DFT results

Task: estimate the r2SCAN result for LiCuRh₂Te₄ (P-3m1).
Answer: net magnetization 0.00 μ_B/atom

Q: What does r2SCAN+U give for Cs3NiCl5 (C2/m)?
A: The net magnetization is 0.00 μ_B/atom.

Q: What does r2SCAN give for CaCo₂SiAs (P4/mmm)?
A: The net magnetization is 0.00 μ_B/atom.

Task: estimate the PBE result for Ti₂FeNi₂Sn₂ (I-42d).
Answer: net magnetization 0.00 μ_B/atom

Task: estimate the r2SCAN result for GdPd₆Pt (Fm-3m) (remark: the magnetic order is undecided).
Answer: net magnetization 0.85 μ_B/atom

Q: What does r2SCAN give for Hf₂N₂Te (Fmm2)?
A: The net magnetization is 0.00 μ_B/atom.

Task: estimate the r2SCAN+rVV10 result for NaBa₂OsO₆ (Fm-3m).
Answer: net magnetization 0.10 μ_B/atom
Experimentally, it has a saturation moment per atom of 0.02 μB (magnetization).

Q: What does r2SCAN give for DyNbRh₆ (Fm-3m) (remark: 4f moments left out)?
A: The net magnetization is 0.00 μ_B/atom.

Task: estimate the r2SCAN result for Re₃S₂Br₅ (R3).
Answer: net magnetization 0.00 μ_B/atom

Task: estimate the PBE result for PrOs₄B₄ (P4₂/nmc) (remark: 4f moments left out).
Answer: net magnetization 0.00 μ_B/atom

Q: What does r2SCAN give for ErZnF₅ (Immm) (remark: 4f moments left out)?
A: The net magnetization is 0.00 μ_B/atom.

Q: What does r2SCAN+rVV10 give for BaAuBi (P6₃/mmc)?
A: The net magnetization is 0.00 μ_B/atom.

Q: What does r2SCAN give for BaAgO₂ (P4/mmm)?
A: The net magnetization is 0.00 μ_B/atom.

Q: What does r2SCAN+rVV10 give for Y2Pd3Te3 (Imm2)?
A: The net magnetization is 0.00 μ_B/atom.

Task: estimate the r2SCAN result for BiGa(BO₃)₂ (R-3).
Answer: net magnetization 0.00 μ_B/atom

Task: estimate the r2SCAN result for SrHgCd (P-6m2).
Answer: net magnetization 0.00 μ_B/atom

Q: What does PBE give for FeTlAs (P4/mmm)?
A: The net magnetization is 0.00 μ_B/atom.

Task: estimate the PBE result for BaZnSi (I41md).
Answer: net magnetization 0.00 μ_B/atom

Q: What does r2SCAN give for KUVO₆ (P2₁/c)?
A: The net magnetization is 0.00 μ_B/atom.

Q: What does r2SCAN give for LaRhAs (P6₃/mmc)?
A: The net magnetization is 0.00 μ_B/atom.

Q: What does r2SCAN give for Ti2ReFe (Fm-3m)?
A: The net magnetization is 0.15 μ_B/atom.

Task: estimate the r2SCAN result for LiYSn (P6₃mc).
Answer: net magnetization 0.00 μ_B/atom

Task: estimate the r2SCAN result for LaAuCd2 (Cmcm).
Answer: net magnetization 0.00 μ_B/atom

Task: estimate the PBE result for Pd₃Ga (Cmcm).
Answer: net magnetization 0.00 μ_B/atom

Task: estimate the r2SCAN+U result for CoFe₄AlO₈ (C2/m).
Answer: net magnetization 0.29 μ_B/atom

Q: What does r2SCAN give for BaBe4O5 (Cmm2)?
A: The net magnetization is 0.00 μ_B/atom.

Task: estimate the r2SCAN+U result for Mn₅Fe₂O₈ (I-4m2).
Answer: net magnetization 0.33 μ_B/atom

Q: What does rev-vdW-DF2 give for PdSCl (C2/m)?
A: The net magnetization is 0.00 μ_B/atom.

Task: estimate the HSEsol result for Cs₂MgPt₂Se₄ (Fmmm).
Answer: net magnetization 0.00 μ_B/atom

Task: estimate the r2SCAN result for PdSeS (Pca21).
Answer: net magnetization 0.00 μ_B/atom

Task: estimate the PBE result for T1-phase sodium niobate.
Answer: net magnetization 0.00 μ_B/atom

Q: What does PBE give for AgCr₂Se₃Br (R-3m)?
A: The net magnetization is 0.86 μ_B/atom.